DFT results

When BaPO3 in Fm-3m, #225 is calculated with PBEsol, the atomic volume is 11.7 Å³ per atom.
We ran optB88-vdW on Cu3SbS4 in P-43m, #215 (ε_[111] = -1.2%, uniaxial) and found that its density of states within about 0.2 eV of the Fermi energy is 0.390 states/eV per atom, its strain energy per atom is 0.633 meV per atom and its tension-positive uniaxial stress is -0.818 GPa.
We ran PBEsol on BaCaNb2O6 in Fm-3m (at 7.5 GPa) and found that its atomic volume is 12.6 Å³ per atom.
When HfIr2Ga intermetallic in I4/mmm, #139 (-1.6% (001) biaxial strain) is calculated with PBEsol, the density of states within about 0.2 eV of the Fermi energy is 0.274 states/eV per atom, the ⟨vF⟩ is 8.098 10⁵ m/s, the strain energy per atom is 8.020 meV per atom and the ⟨σ∥⟩ (tension positive) is -5.023 GPa.
We ran r²SCAN on lanthanum aluminum oxide (La6Al2O) in Fm-3m, #225 and found that its cell length a is 10.12 angstrom, its ρ is 5.792 g/cm^3, its average nearest-neighbour interatomic distance is 2.746 angstrom, its minimum first-shell coordination distance d_min of Al is 3.577 angstrom and its largest Al–ligand distance in the first coordination shell is 3.577 angstrom.
We ran LDA on SrEuIr4Ge4 in Cmmm and found that its density of states within about 0.2 eV of the Fermi energy is 0.644 states/eV per atom, its near-EF spin polarization is 56.89 % and its maximum spin magnetic moment on a single atom is 6.631 μB.
When ordered PtS0.6SeTe0.4 in P3m1, #156 (at a pressure of 2 GPa) is calculated with BEEF-vdW, the density of states within about 0.4 eV of the Fermi energy is 0.302 states/eV per atom.
We ran rSCAN on Pd5Mg intermetallic in P-62m, #189 (keeping the Pd5Zn lattice) and found that its calculated band-gap energy is 0.00 eV.
When Na2TiCrSe4 in P2/m is calculated with MACE-MPA-0 (machine-learned potential), the atomic volume is 21.5 Å³ per atom.
When B20 RuGe in P213, #198 (ε_[111] = -1%, uniaxial) is calculated with r²SCAN (remark: without LO-TO splitting), the highest optical phonon frequency at Γ is 304 1/cm.
We ran PBEsol on Cu3Sn2Pb intermetallic in R32, #155 (keeping the Ir3Sn2Pb lattice) (remark: doubtful) and found that its density of states within about 0.4 eV of the Fermi energy is 0.365 states/eV per atom.
We ran BEEF-vdW on Ba3SrTa2O9 in P-3m1 and found that its atomic volume is 16.2 Å³ per atom. In experiments on Ba3SrTa2O9 (P63/mmc), the volume is 16.34 Å³/atom (diffraction).
We ran HSE06 on HfNiCuIn intermetallic in F-43m, #216 ((001) plane strained biaxially by -3%, remaining dimensions unchanged) and found that its calculated band-gap energy is 0.00 eV.
When lanthanum indium telluride (LaInTe2) in R3m, #160 is calculated with HSE06, the calculated band-gap energy is 0.95 eV.
When AcLaTl2Se2S2 in P2/m, #10 is calculated with LAK, the calculated band-gap energy is 2.47 eV.
We ran PBEsol on lanthanum yttrium indium sulfide (La3YIn4S12) in Pm, #6 and found that its lowest zone-centre optic mode frequency (negative when imaginary) is 33.36 1/cm, its mean high-frequency relative permittivity is 8.694 and its static refractive index n(0) averaged over directions is 2.949.
When Pb4CdS3Se2 in I4mm, #107 is calculated with HISS, the calculated band-gap energy is 0.98 eV.
We ran PBEsol on ordered Mg0.25Cd0.75S0.5Se0.5 in R3m, #160 (at a pressure of 3 GPa) (remark: doubtful) and found that its mean high-frequency relative permittivity is 6.350 and its static refractive index n(0) averaged over directions is 2.520.
We ran HSE06 on Al6PAs5 in C222 (+1.5% biaxial strain in the (001) plane) and found that its calculated minimum direct band gap is 1.956 eV.
We ran PBEsol on wurtzite CdO in P63mc and found that its lowest zone-centre optic mode frequency (negative when imaginary) is 54.73 1/cm.
We ran r2SCAN+SOC on titanium niobium vanadium nitride (TiNb2VN4) in Pmm2, #25 and found that its ΔHf is -1.40 eV per atom.
When Y3Zr intermetallic in Pm-3m, #221 is calculated with WC, the density of states within about 0.2 eV of the Fermi energy is 1.464 states/eV per atom and the ⟨vF⟩ is 2.748 10⁵ m/s.
We ran vdW-DF-cx on Ga4Al2AsSb5 in P3m1, #156 and found that its atomic volume is 28.6 Å³ per atom.
We ran GW (G0W0 from r2SCAN) on ordered Mg0.5Hg0.5S in R3m, #160 and found that its calculated minimum direct band gap is 1.803 eV.
When Zn2AsI in I-42d, #122 is calculated with r2SCAN+D3(BJ), the me* is 0.14 m_0.
We ran PBEsol on HSE06 bands with spin–orbit coupling on rubidium magnesium phosphide (RbMgP) in P4/nmm, #129 and found that its direction-averaged μe at 300 K is 256.4 cm²/(V s), its electron mobility in the ab plane at 300 K is 274.4 cm²/(V s), its μe along c at 300 K is 220.3 cm²/(V s), its μp at 300 K (isotropic average) is 15.57 cm²/(V s), its hole mobility in the ab plane at 300 K is 21.43 cm²/(V s) and its 300 K hole mobility along the crystallographic c axis is 3.851 cm²/(V s).
When calcium fluoride in Fm-3m, #225 (ε_[110] = +1%, uniaxial) is calculated with SevenNet-l3i5 (machine-learned potential), the atomic volume is 14.0 Å³ per atom. In the lab, unstrained CaF2 (Fm-3m) shows a volume of 13.59 Å³/atom (298 K, diffraction).
We ran LDA on MgCu4In in F-43m (on the lattice of YCu4In) and found that its density of states within about 0.2 eV of the Fermi energy is 0.476 states/eV per atom.
When tungsten molybdenum silicide (W2MoSi6) in Fmmm, #69 is calculated with PBEsol+DMFT, the maximum long-time d-shell magnetic moment in the paramagnetic phase is 0.000 μB, the max. instantaneous d moment is 1.660 μB and the m*/m_band is 1.020.
We ran HSE06 on B2PSb in P-4m2 (+2.25% shear strain between [110] and [001]) and found that its calculated minimum direct band gap is 1.288 eV.
When BeCN2 in I-4m2, #119 is calculated with r²SCAN, the cell length a is 2.970 angstrom, the c-axis lattice parameter is 8.571 angstrom, the ρ is 2.154 g/cm^3 and the average nearest-neighbour interatomic distance is 1.352 angstrom.
When Cd6SSe2Te3 in Pm is calculated with r²SCAN (remark: without LO-TO splitting), the highest optical phonon frequency at Γ is 257 1/cm.